Computed values

* GaS, ultrathin sheet, +2.4% in-plane biaxial strain: DFT-PBE strain energy per atom 8.834 meV/atom, avg. in-plane σ_2D (tension > 0) 2.111 N/m
* HgCdS2 (P3m1), P3m1-ordered, unlike-pair fraction 17%: RPBE relative energy vs. the P3m1 ordering with 33% heteroatomic pairs -0.799 meV/atom
* Ti2CaBaO6 (Fm-3m): B3LYP computed E_g (direct) 3.664 eV
* Ti3ZrN4 (Pm-3m), +2% strain along [001], no Poisson relaxation: LDA (VWN) density of states N(E) averaged over approximately E_F ± 0.2 eV 0.427 states/eV per atom
* TiSi3O8 (R3m): DFT-PBEsol (remark: doubtful: it includes the strain energy of another functional's geometry) formation energy per atom -2.88 eV per atom
* YGaO3 (R32): DFT-PBEsol formation energy per atom -2.65 eV per atom
* hawleyite (CdS): r2SCAN+D3(BJ) mean atomic volume 24.9 Å3/atom [observed: volume 24.81 Å³/atom (diffraction)]
* SrCu2Sb2 (P4/nmm), +1% biaxial strain in the (001) plane, other dimensions held: DFT (r2SCAN) density of states N(E) averaged over approximately E_F ± 0.2 eV 0.304 states/eV per atom, strain energy per atom 1.830 meV/atom, average in-plane stress (tensile positive) 1.412 GPa
* ScLaN2 (P4/mmm): DFT (LDA) (remark: doubtful: differences from other cells or methods may come from unequal k-meshes, smearings or other settings) lowest ω_opt(Γ) (< 0 if imaginary) -497.8 cm^-1
* SiGe (P3m1), +2% isotropic strain within the (0001) plane: hybrid DFT (HSE06) computed E_g 0.78 eV [observed: Si0.5Ge0.5 (alloy, amorphous): optical gap 1.45 eV (film, hydrogenated a-Si,Ge:H, about 50 at.% Ge, glow discharge, Tauc plot)]
* rock-salt HfC, +1% isotropic strain within the (001) plane: PW91 density of states N(E) averaged over approximately E_F ± 0.2 eV 0.141 states/eV per atom, strain energy per atom 4.306 meV/atom, average in-plane stress (tensile positive) 5.350 GPa
* KLaSn2O6 (P4/mmm): LAK computed E_g (direct) 3.347 eV
* TiMoN2 (P-6m2), -1% biaxial strain in the (0001) plane: DFT-PBEsol mean atomic volume 9.5 Å3/atom
* Ba3SrCr4O12 (Pmmm): PBE+U mean atomic volume 12.4 Å3/atom
* Ti2ZrHfO8 (Cmm2): hybrid DFT (HSE06) computed E_g (direct) 4.020 eV
* SnHfO4 (Cmmm): DFT-PBEsol (remark: without LO-TO splitting) maximum zone-center phonon frequency (no LO-TO splitting) 762 cm^-1
* Sc2SnSiO7 (Cm): SevenNet-l3i5 (machine-learned potential) lowest ω_opt(Γ) (< 0 if imaginary) 70.75 cm^-1
* Ta2HfMgO8 (P2): MACE-MPA-0 (machine-learned potential) mean atomic volume 11.9 Å3/atom
* HgInS2 (P63/mmc): DFT-PBEsol formation energy per atom -0.33 eV per atom
* ZnP4 (P21/c): DFT (r2SCAN) mass density 3.420 g/cm³, mean nearest-neighbor separation 2.235 Å, a 5.026 Å, unit-cell parameter b 5.023 Å, lattice constant c 7.407 Å, conventional unit cell angle β 100.6 deg
* AlGa2Sb3 (I-4m2): HSE06@PBE computed E_g 1.03 eV
* CoRu (C2/m), under uniaxial strain of +1.5% in the [010] direction: DFT-PBE distance from Co to its farthest first-shell neighbor 2.687 Å, strain averaged over the two transverse directions -0.426 %
* FeCo2PtNi4 (P-4m2): MACE-MPA-0 (machine-learned potential) stiffness matrix element C44 135.5 GPa, polycrystalline Poisson's ratio ν (Hill average) 0.291, polycrystalline longitudinal sound velocity 5.711 km/s, transverse acoustic velocity v_T in polycrystalline form 3.103 km/s, elastic-constant Debye temperature T_D 453.5 K
* CuMgTe2 (P3m1): PET-OMat-S (machine-learned potential) mean atomic volume 29.7 Å3/atom